MnNiCd6 in I4/mmm, at 12 GPa by DFT (LDA) -> density of states within about 0.4 eV of the Fermi level 0.454 states/eV per atom, largest spin moment on one atom 3.118 μB
ordered Sn1.5GeSi0.5N4 in R3m, +0.5% uniaxial deformation along [1-100] by hybrid DFT (HSE06) -> mean transverse strain -0.105 %
SnGaIrCa in Cmc21, at a pressure of 1.5 GPa by DFT (r2SCAN) -> lattice constant a 4.269 Å, lattice constant b 10.50 Å, lattice constant c 7.224 Å, density 8.628 g/cm³, mean distance to the nearest neighbour 2.711 Å, shortest distance from Ga to its first shell of neighbours 2.603 Å
AlSc4N5 in I4/m by DFT (PBEsol) -> volume 11 Å³ per atom
IrFe3Si4 in R3 by DFT (LDA) (remark: doubtful: it includes the strain energy of another functional's geometry) -> formation energy -0.7 eV per atom
W6Mo in C2/m by MACE-MPA-0 (machine-learned potential) -> formation energy 0.0 eV per atom
CoRuSi4 in R-3m by PET-OMat-S (machine-learned potential) -> elastic constant C44 60.51 GPa, Poisson's ratio (Hill average) 0.360, longitudinal speed of sound in a polycrystal 6.338 km/s, transverse speed of sound in a polycrystal 2.965 km/s, elastic Debye temperature 411.8 K
RuCrNb2 in Fm-3m by TM -> volume 15 Å³ per atom
Ag3V in Pm-3m by rev-vdW-DF2 (remark: doubtful: it includes the strain energy of another functional's geometry) -> formation energy 0.4 eV per atom
palmierite-type strontium orthovanadate, biaxially strained by +1% in the (10-10) plane by MACE-MPA-0 (machine-learned potential) -> volume 15 Å³ per atom [observed: unstrained Sr3V2O8 (R-3m): volume = 14.10 Å³/atom (diffraction)]
OsNaCsO4 in I-4 by hybrid DFT (HSE06) -> formation energy -1.3 eV per atom
C13H11Br2N2Sb in Cm, +0.8% biaxial strain in the (001) plane by DFT (r2SCAN) (remark: doubtful) -> mean electron effective mass 3.68 electron masses